Calculated properties

When GeIrTe (P2_1/c, #14) is calculated with GGA-PBE, the volume is 20.7 Å³/atom.

We ran r²SCAN on Cu3NiS4 (P-43m) and found that its volume is 18.8 Å³/atom.

We ran r²SCAN on Pd4Os3Re5 (R3m, #160) (spin-restricted) and found that its volume is 14.6 Å³/atom.

When rock salt lanthanum mononitride (Fm-3m, #225) is calculated with r2SCANh, the volume is 18.6 Å³/atom. In the lab, it shows a volume of 18.30 Å³/atom (diffraction).

When Cs3NiO2(O2)2 (C2/c) is calculated with r2SCAN+U, the volume is 23.4 Å³/atom.

We ran r²SCAN on AlWTi2 (P4/mmm, #123) and found that its volume is 16.1 Å³/atom.

When Rh2USi2 (P4/nmm, #129) is calculated with r²SCAN, the volume is 16.6 Å³/atom. Measurements on Rh2USi2 (I4/mmm) find a volume of 16.10 Å³/atom (diffraction).

When BiNaCs2O3 (R3m, #160) is calculated with HSEsol, the volume is 27.9 Å³/atom.

We ran r²SCAN on Zr2CaCN2 (P-3m1, #164) and found that its volume is 13.2 Å³/atom.

We ran r²SCAN on SrB2P2O9 (C2, #5) and found that its volume is 11.6 Å³/atom.

We ran GGA-PBE on ordered Rb0.5Na0.5FeO2 (P2_1, #4) and found that its volume is 16.1 Å³/atom.

When Ir3Cr (P6_3/mmc, #194) is calculated with r²SCAN, the volume is 13.7 Å³/atom.

We ran r2SCAN+U+rVV10 on MgCoWCl7 (C2/m) and found that its volume is 22.6 Å³/atom.

When NiMgSi (P4/nmm, #129) is calculated with r²SCAN, the volume is 14.9 Å³/atom.

When SnLiTe2 (R-3m, #166) is calculated with r²SCAN, the volume is 27.7 Å³/atom.

When WRb2Cl6 (I4/mmm, #139) is calculated with r2SCAN+U+rVV10, the volume is 27.2 Å³/atom. As measured, WRb2Cl6 (Fm-3m) has a volume of 27.42 Å³/atom (293 K, diffraction).

We ran r2SCAN+rVV10 on SnZn3Cs2As4 (P4_2/mcm, #132) and found that its volume is 26.6 Å³/atom.

We ran r2SCAN+U on SnUMnO6 (P312, #149) and found that its volume is 12.5 Å³/atom.

When BaRa2PoO6 (C2/m, #12) is calculated with r²SCAN, the volume is 18.6 Å³/atom.

When CPNF2 (Pmn2_1, #31) is calculated with r2SCAN+D4, the volume is 16.4 Å³/atom.

When GaPSO7 (R3, #146) is calculated with r2SCAN0, the volume is 12.7 Å³/atom.

When HgBO2 (P2_1/c, #14) is calculated with r2SCAN+rVV10, the volume is 14.1 Å³/atom.

We ran r2SCANh on CuCoO5P (C2/c, #15) and found that its volume is 10.7 Å³/atom.

When BiAu5K4 (Cm, #8) (spin-restricted) is calculated with r²SCAN, the volume is 29.1 Å³/atom.